## HfSTe (space group No. 216)
HSE06 results
formation energy: -1.34 eV per atom

## PtCo3 (space group No. 44)
MS-B86bl results
remark: doubtful: it includes the strain energy of another functional's geometry
formation energy: -0.07 eV per atom

## AuInSn (space group No. 160)
SevenNet-0 (machine-learned potential) results
formation energy: -0.12 eV per atom

## Na2MnSiSe4 (space group No. 81)
PBEsol results
remark: doubtful: it relaxed to a cell whose proportions differ from the given one's by over 8%
formation energy: -0.67 eV per atom

## TaTi2W3Al2 (space group No. 5)
r2SCAN+rVV10 results
remark: doubtful: it includes the strain energy of another functional's geometry
formation energy: -0.14 eV per atom

## Co2NiAl4 (space group No. 166)
LAK results
remark: doubtful: it includes the strain energy of another functional's geometry
formation energy: -0.36 eV per atom

## SrPtZnAs2 (space group No. 119)
LDA results
remark: doubtful: it includes the strain energy of another functional's geometry
formation energy: -0.62 eV per atom

## La3BiSe2 (space group No. 164)
HSE06 results
remark: doubtful: it includes the strain energy of another functional's geometry
formation energy: -1.89 eV per atom

## La2S2Te (space group No. 164)
r2SCAN results
formation energy: -2.36 eV per atom

## ZrCo2As2 (space group No. 164)
PBEsol results
formation energy: -0.61 eV per atom

## CoAg2Cu2 (space group I4/mmm)
PBEsol results
formation energy: 0.17 eV per atom

## Al2CS (space group R-3m)
PET-MAD-S 1.6 (machine-learned potential) results
formation energy: -0.52 eV per atom

## RaBi2O6 (space group No. 162)
PBEsol results
formation energy: -1.44 eV per atom

## gamma titanium monoaluminide
MS2 results
remark: doubtful: it includes the strain energy of another functional's geometry
formation energy: -0.42 eV per atom
experimental value: formation enthalpy -72.7 kJ/mol

## SbB2N3 (space group P63/m)
r2SCAN+SOC results
remark: doubtful: it includes the strain energy of another functional's geometry
formation energy: -0.15 eV per atom

## Ta4W5 (space group No. 12)
PET-OMat-S (machine-learned potential) results
formation energy: -0.10 eV per atom